Calculated properties

We ran DFT-r2SCAN on Pb3Si4C3Ge4 (R3m) (remark: doubtful: it includes the strain energy of another functional's geometry) and found that its formation energy is 0.5 eV per atom.

We ran DFT-PBEsol on CoAl4 (#68) and found that its lattice constant a is 5.446 Å, its lattice constant b is 10.88 Å, its lattice constant c is 5.456 Å, its density is 3.428 g/cm³ and its mean distance to the nearest neighbour is 2.384 Å.

When YInP2 (#123) is calculated with DFT-PBEsol, the volume is 22 Å³ per atom.

When cubic AlAs is calculated with GFN1-xTB (tight binding), the volume is 22 Å³ per atom. When AlAs (F-43m) is measured, the volume is 22.67 Å³/atom (diffraction).

When KTaO3 (Pm-3m) (-2% biaxial strain in the (001) plane) is calculated with DFT-r2SCAN, the lowest optical phonon at the zone centre (negative if imaginary) is -140.2 cm⁻¹.

We ran DFT-r2SCAN on B2 MgSc (remark: without LO-TO splitting) and found that its highest zone-center phonon is 268 cm⁻¹.

When A15 Ta3Au (#223) ((001) in-plane biaxial strain of +1.5%, no out-of-plane cell relaxation) is calculated with EAM (force field), the energy relative to the unstrained cell is 10.84 meV/atom and the mean in-plane stress, positive in tension is 5.987 GPa.

When CdZn3F8 (C2/m) is calculated with revPBE+D3(BJ), the volume is 13 Å³ per atom.

We ran PET-OMAD-S (machine-learned potential) on Co3NiSi4 (#146) (-3% (0001) biaxial strain) and found that its energy relative to the unstrained cell is 25.87 meV/atom and its mean in-plane stress, positive in tension is -13.23 GPa.

We ran PET-MAD-S 1.6 (machine-learned potential) on Pd2Au (#71) (remark: without LO-TO splitting) and found that its highest zone-center phonon is 170 cm⁻¹.

When HgZnS2 (P3m1) (-0.8% uniaxial strain along [0001]) is calculated with DFT-PBE, the lattice constant a is 4.032 Å, the lattice constant c is 6.633 Å, the density is 5.869 g/cm³, the mean distance to the nearest neighbour is 2.415 Å, the shortest distance from Zn to its first shell of neighbours is 2.342 Å and the longest distance from Zn to its first shell of neighbours is 2.428 Å.

When IrNiGeSi (Pm) is calculated with PET-OMat-S (machine-learned potential), the volume is 14 Å³ per atom.

When Fe2Sn (#65) is calculated with BLYP (remark: doubtful: it includes the strain energy of another functional's geometry), the formation energy is 0.5 eV per atom.

We ran PET-OMAD-S (machine-learned potential) on B2 RuAl (remark: without LO-TO splitting) and found that its highest zone-center phonon is 317 cm⁻¹.

We ran DFT-PBE on TiW (#65) and found that its density of states within about 0.2 eV of the Fermi level is 1.402 states/eV per atom and its mean Fermi velocity is 3.967 10⁵ m/s.

We ran GFN1-xTB (tight binding) on B2NAs (#115) (+0.5% (110) biaxial strain) (remark: without LO-TO splitting) and found that its highest zone-center phonon is 846 cm⁻¹.